Computed values

[r²SCAN] monoclinic PdAc2SiO6 (P21/c): D_calc = 7.45 g/cm³, E_coh = 6.22 eV per atom
[r²SCAN+U] cubic VMgO2 (Fd-3m): calculated energy band gap = 2.33 eV
[r²SCAN] NbAu4 (I4/mmm): formation energy = -0.10 eV per atom
[r²SCAN+rVV10] AgAuRu2Se5 (Pca21): average volume per atom = 18.3 Å³/atom
[r²SCAN+U+rVV10] CdCl2-type CoCl2 (R-3m): magnetization M = 0.00 μB per atom
[r²SCAN+rVV10] monoclinic Ba5Ti4GeB10O30 (C2/c): D_calc = 4.33 g/cm³, energy relative to competing phases = 12 meV per atom, E_coh = 6.67 eV per atom
[r²SCAN] orthorhombic VTiLaN4 (Pna21): magnetization M = 0.00 μB per atom
[HSE06 with spin-orbit coupling] cubic PbSr3PoTe3 (Pm-3m): calculated energy band gap = 0.27 eV
[G0W0 from r²SCAN] triclinic MoBaO3F2 (P-1): calculated E_g,dir − E_g (G0W0, no excitonic effects) = 0.10 eV
[r²SCAN] cubic MnAs (Fm-3m): magnetization M = 1.99 μB per atom; vs measured: MnAs (hexagonal NiAs-type, P63/mmc): saturation moment per atom = 1.7 μB (single crystal, 0 K, magnetization)
[r²SCAN] KTcO3 (Pm-3m): shear modulus G = 124 GPa, E = 308 GPa
[r²SCAN] MnCo2B (Immm), (011) surface: γ_surf = 1.97 J m⁻²
[r²SCAN] orthorhombic WY2N4 (Pnma), no spin: formation energy = -1.50 eV per atom
[HSE] orthorhombic W3AlN5 (Pmn21): calculated energy band gap = 0.00 eV
[r²SCAN] tetragonal Be3Mn (I4/mmm): D_calc = 4.05 g/cm³, E_coh = 3.74 eV per atom, DOS(E_F) = 0.13 per eV per atom
[r²SCAN] trigonal In2Ge (P-3m1): D_calc = 6.68 g/cm³, E_coh = 2.79 eV per atom, DOS(E_F) = 0.39 per eV per atom
[r²SCAN] hexagonal PbHgSr (P63mc): D_calc = 9.00 g/cm³, E_coh = 2.28 eV per atom, DOS(E_F) = 0.122 per eV per atom
[r²SCAN] FeO2 (Pbcn): average volume per atom = 9.3 Å³/atom; vs measured: FeO2 (P1): volume = 14.21 Å³/atom (diffraction)
[diffusion Monte Carlo on cohesion (with LDA's fixed nodes, against r²SCAN+rVV10)] NaLiBeS2 (P3m1): DMC correction to the cohesive energy = -0.17 eV per atom
[r²SCAN] tetragonal Fe2BaGeSe6 (P4212): formation energy = -0.80 eV per atom
[derived from G0W0 from HSE06] hexagonal Na6Cd2O8 (P-6m2): G₀W₀ quasiparticle gap opening relative to HSE06 = 1.82 eV
[r²SCAN+rVV10] monoclinic NbGaSbO5 (C2/c): average volume per atom = 12.5 Å³/atom
[r²SCAN+DMFT at 600 K] monoclinic AgCaO2 (C2/m), double counting: following, bands: r2scan, kelvin: 600: relative spectral weight of the magnetic ions at the poorer edge of that gap = 34 %
[r²SCAN] tetragonal ZrInN (P4/nmm): average volume per atom = 16.9 Å³/atom